At the DFT (r2SCAN) level, α-germanium nitride shows a computed largest spacing between adjacent energy levels near the Fermi level of 2.353 eV and a computed occupied-unoccupied gap of 2.353 eV.

According to hybrid DFT (HSE06), a neutral Si vacancy defect in ordered Sn0.75Si0.25C in #215 (32-atom simulation cell) (remark: doubtful) has a computed largest spacing between adjacent energy levels near the Fermi level of 0.500 eV.

At the PBE0@PBE level, ordered AlSe0.625S0.375 in #156 shows a computed largest spacing between adjacent energy levels near the Fermi level of 2.607 eV and a computed occupied-unoccupied gap of 2.607 eV.

At the rev-vdW-DF2 level, a neutral Se vacancy defect (next to 3 Sb) in BiSb3Se3Te3 in #8 (30-atom simulation cell) shows a computed largest spacing between adjacent energy levels near the Fermi level of 0.278 eV and a computed occupied-unoccupied gap of 0.278 eV.

When undoped HfSiO4 (amorphous) is measured, the band gap is 6.0 eV. According to PBE0@PBE, neutral Si on the Hf site in hafnium silicate in #119 ((001) biaxial strain ε = +1% (indexed on the ordered crystal's axes), 24 atoms per cell) has a computed largest spacing between adjacent energy levels near the Fermi level of 6.990 eV and a computed occupied-unoccupied gap of 6.990 eV.

At the HSE06@PBE level, a neutral Si-on-Ge antisite (site 2 of 3) in Si3Ge3N8 in Pm (28-atom cell) shows a computed largest spacing between adjacent energy levels near the Fermi level of 4.584 eV and a computed occupied-unoccupied gap of 4.584 eV.

According to HSE06@PBE, Ga3PAs2 in #186 has a computed largest spacing between adjacent energy levels near the Fermi level of 1.531 eV and a computed occupied-unoccupied gap of 1.531 eV.

At the DFT (LDA) level, Cl substituting for Se (next to 3 Hf) in HfSnSe4 in P-3m1 (1 in 16) shows a computed largest spacing between adjacent energy levels near the Fermi level of 0.397 eV and a computed occupied-unoccupied gap of 0.000 eV.

At the r2SCAN+D3(BJ) level, Mg substituting for Al in InAlO3 in P63/mmc (1 in 6) shows a computed largest spacing between adjacent energy levels near the Fermi level of 2.978 eV and a computed occupied-unoccupied gap of 0.000 eV.

According to DFT (r2SCAN), a neutral La vacancy in La2O2Se in P-3m1 (30-atom cell) (remark: doubtful: the moment doesn't fit the electron count, so bands are partly filled on this k-mesh) has a computed largest spacing between adjacent energy levels near the Fermi level of 2.370 eV and a computed occupied-unoccupied gap of 0.000 eV.

Measurements on undoped Sc2O3 (Ia-3) find a band gap of 5.7 eV. At the DFT (r2SCAN) level, a N atom occupying an O lattice site (6-fold site) in A-type scandium oxide (16.7% N substitution) shows a computed largest spacing between adjacent energy levels near the Fermi level of 2.786 eV and a computed occupied-unoccupied gap of 0.000 eV.

In experiments on undoped Al2SiO5 (Pnma), the band gap is 9.1 eV (single crystal, XPS valence edge plus core-level electron energy loss onset). At the DFT-PBE level, a Ge atom occupying a Si lattice site in sillimanite (Al2SiO5) (sublattice concentration 1/4) shows a computed largest spacing between adjacent energy levels near the Fermi level of 4.446 eV and a computed occupied-unoccupied gap of 4.446 eV.

As measured, GaAl3O6 (alloy, R-3c) has a band gap of 7.88 eV (film, XPS energy-loss onset). At the DFT (LDA) level, GaAl3O6 in R3 shows a computed largest spacing between adjacent energy levels near the Fermi level of 4.769 eV and a computed occupied-unoccupied gap of 4.769 eV.

As measured, undoped SiC (α, P63mc) has a band gap of 3.03 eV (0 K, indirect). According to DFT-PBEsol, a P atom occupying a C lattice site (site 5 of 5) in silicon carbide in #156 (sublattice concentration 1/20) has a computed largest spacing between adjacent energy levels near the Fermi level of 1.408 eV and a computed occupied-unoccupied gap of 0.000 eV.

At the DFT-PBEsol level, Ti substituting for Y in LiYS2 in R-3m (25% Ti) shows a computed largest spacing between adjacent energy levels near the Fermi level of 1.116 eV and a computed occupied-unoccupied gap of 0.000 eV.

According to r2SCAN0, AlIn2N3 in #8 has a computed largest spacing between adjacent energy levels near the Fermi level of 2.523 eV and a computed occupied-unoccupied gap of 2.523 eV.

According to DFT (r2SCAN), a Sn atom occupying a Ge lattice site in manganese metagermanate ilmenite (sublattice concentration 1/8) (remark: doubtful) has a computed largest spacing between adjacent energy levels near the Fermi level of 1.761 eV and a computed occupied-unoccupied gap of 1.761 eV.

At the hybrid DFT (HSE06) level, a Sb atom occupying a P lattice site (site 1 of 3) in As4P3Cl3 in #7 (sublattice concentration 1/12) shows a computed largest spacing between adjacent energy levels near the Fermi level of 1.140 eV and a computed occupied-unoccupied gap of 1.140 eV.

At the PBE0 level, In substituting for Sc in ScZnAlO4 in R3m (1 in 4) shows a computed largest spacing between adjacent energy levels near the Fermi level of 5.434 eV and a computed occupied-unoccupied gap of 5.434 eV.

At the PBE0@PBE level, neutral S on the Se site (site 2 of 3) in ordered WS0.5Se1.5 in #156 (24-atom simulation cell) shows a computed largest spacing between adjacent energy levels near the Fermi level of 2.085 eV and a computed occupied-unoccupied gap of 2.085 eV.

According to DFT (r2SCAN), a C atom occupying a N lattice site in ordered Sc0.5Al0.5N in #166 (sublattice concentration 1/14) (remark: doubtful: the moment doesn't fit the electron count, so bands are partly filled on this k-mesh) has a computed largest spacing between adjacent energy levels near the Fermi level of 0.693 eV and a computed occupied-unoccupied gap of 0.000 eV.

According to PBE+U, BaSrTiSnO6 in F-43m has a computed largest spacing between adjacent energy levels near the Fermi level of 2.930 eV and a computed occupied-unoccupied gap of 2.930 eV.

In experiments on undoped La2Ti2O7 (P21), the optical gap is 4.0 eV. At the hybrid DFT (HSE06) level, Fe substituting for Ti (site 2 of 2) in La2Ti2O7 in Cmc21 (1 in 8) (remark: doubtful) shows a computed largest spacing between adjacent energy levels near the Fermi level of 2.276 eV.

At the HSE06@PBE level, a P atom occupying a S lattice site in a sheet of MoSSe (12.5% P substitution) shows a computed largest spacing between adjacent energy levels near the Fermi level of 1.476 eV, a computed occupied-unoccupied gap of 0.363 eV, a total spin moment per cell of 0.997 μB and a largest on-site spin moment of 0.136 μB.

At the PBE+D3(BJ) level, a Ga atom occupying a Sn lattice site (site 2 of 3) in ordered Sn1.5Ge1.5N4 in #6 (sublattice concentration 1/6) shows a computed largest spacing between adjacent energy levels near the Fermi level of 1.282 eV and a computed occupied-unoccupied gap of 0.000 eV.

According to hybrid DFT (HSE06), ordered In0.5Ga0.5Se0.5Te0.5 in #160 ((0001) biaxial strain ε∥ = +1%, ordered-cell indexing) has a computed largest spacing between adjacent energy levels near the Fermi level of 0.425 eV and a computed occupied-unoccupied gap of 0.425 eV.

At the DFT (r2SCAN) level, neutral interstitial Se in ordered GeS0.5Se1.5 in #5 (48-atom simulation cell) shows a computed largest spacing between adjacent energy levels near the Fermi level of 1.995 eV and a computed occupied-unoccupied gap of 1.995 eV.

At the DFT-PBE level, a Zn atom occupying a Cu lattice site in CuRbTe in #129 (12.5% Zn doping, +1% biaxial strain in the (001) plane) shows a computed largest spacing between adjacent energy levels near the Fermi level of 0.209 eV and a computed occupied-unoccupied gap of 0.000 eV.

According to r2SCAN+D3(BJ), a neutral S vacancy defect (4-fold site) in BiCdS2Br in #12 (30-atom simulation cell) has a computed largest spacing between adjacent energy levels near the Fermi level of 1.294 eV and a computed occupied-unoccupied gap of 1.294 eV.

At the PBE0@PBE level, a neutral S vacancy defect (next to 3 Bi) in a sheet of BiSnSbS4 (28-atom simulation cell) (remark: doubtful) shows a computed largest spacing between adjacent energy levels near the Fermi level of 1.026 eV.

At the DFT (r2SCAN) level, a neutral Y vacancy defect in yttrium orthoaluminate in #74 (40-atom simulation cell) shows a computed largest spacing between adjacent energy levels near the Fermi level of 4.621 eV and a computed occupied-unoccupied gap of 0.045 eV.

According to HSE06@PBE, a neutral O vacancy defect (site 6 of 6) in SnSiGeO6 in #1 (27-atom simulation cell) has a computed largest spacing between adjacent energy levels near the Fermi level of 4.418 eV and a computed occupied-unoccupied gap of 4.418 eV.